Calculated properties

1. tetragonal V3Rh2Pt (P4/mmm): HSE06 theoretical band gap 0.00 eV
2. Al2B (P-3m1): HSE06 density of states within about 0.2 eV of the Fermi level 0.226 states/eV per atom
3. Ti3Mo3RhCu (R3): PET-MAD-S 1.6 (machine-learned potential) shear modulus (Hill average) 90.14 GPa, Young's modulus (Hill average) 230.0 GPa, elastic constant C11 287.8 GPa, elastic constant C12 108.6 GPa, elastic constant C13 118.8 GPa, elastic constant C33 269.5 GPa
4. cubic YAlF6 (Fm-3m), biaxially strained by -3% in the (001) plane: LDA volume 14.3 Å³ per atom
5. α-V2O5 (Pmmn), +3% biaxial strain parallel to (100), zero out-of-plane strain: r2SCAN+D3(BJ) (remark: without LO-TO splitting) top optical phonon 1049 cm⁻¹ [experimental value: unstrained V2O5 (layered V2O5 (PDF 41-1426), Pmmn): highest zone-centre phonon 996 cm⁻¹ (powder, operando Raman spectroscopy)]
6. 27R-SiC (R3m), -1% uniaxial strain parallel to [0001]: r2SCAN mean transverse strain 0.085 %
7. monoclinic Ag2Ga2SeSTe2 (C2), biaxially strained by +0.5% in the (001) plane: HSE06 theoretical band gap 1.40 eV
8. BaAgSn (P-6m2): AM05 density of states within about 0.2 eV of the Fermi level 0.525 states/eV per atom, mean Fermi velocity 4.676 10⁵ m/s
9. orthorhombic GaAl2B2P5 (Imm2): HSE06 theoretical smallest direct gap 1.196 eV
10. tetragonal Ti2Pt2Ag2InAl (P-4m2): r2SCAN energy of formation -0.55 eV per atom
11. orthorhombic K2Cu2SSe (Amm2): PBEsol static permittivity 8.9
12. monoclinic KSbS (P2_1/m): PBEsol transverse speed of sound in a polycrystal 1.222 km/s, elastic Debye temperature 126.0 K
13. SbH (Ama2): LDA volume 18.7 Å³ per atom
14. orthorhombic ZrSnO4 (Cmmm): SevenNet-l3i5 (machine-learned potential) volume 13.0 Å³ per atom
15. orthorhombic Al2Ga2Sb3P (Cmm2): r2SCAN+rVV10 volume 26.5 Å³ per atom
16. tetragonal VRh2Ni (P4/mmm): HSE06 density of states within about 0.2 eV of the Fermi level 0.742 states/eV per atom, mean Fermi velocity 3.303 10⁵ m/s, shear modulus (Hill average) 118.3 GPa, Young's modulus (Hill average) 309.8 GPa, elastic constant C11 385.1 GPa, elastic constant C12 217.7 GPa
17. YMnSi (P4/nmm): mBEEF energy of formation -0.55 eV per atom
18. Heusler ScCo2Sn, at a pressure of 5 GPa: HISS (remark: doubtful; without LO-TO splitting) top optical phonon 283 cm⁻¹
19. Al2WO6 (P-31m): LDA volume 9.2 Å³ per atom
20. monoclinic Mg2SnPbS2Se2 (Cm): HSE06 mean distance from Pb to its 6 nearest neighbours 3.031 Å, mean distance from Sn to its 6 nearest neighbours 2.998 Å
21. CaPt3Al2 (P6/mmm): rMS-RPBEl volume 17.7 Å³ per atom
22. rhombohedral GeC (R-3m), biaxially strained by -1% in the (0001) plane: SCAN+rVV10 theoretical band gap 0.59 eV
23. ζ′-Au5Sn: LDA volume 17.7 Å³ per atom [experimental value: volume 17.88 Å³/atom (diffraction)]
24. monoclinic Cd5ZnSeS3Te2 (Cm), biaxially strained by -2% in the (010) plane: Stillinger-Weber (force field) (remark: without LO-TO splitting) top optical phonon 414 cm⁻¹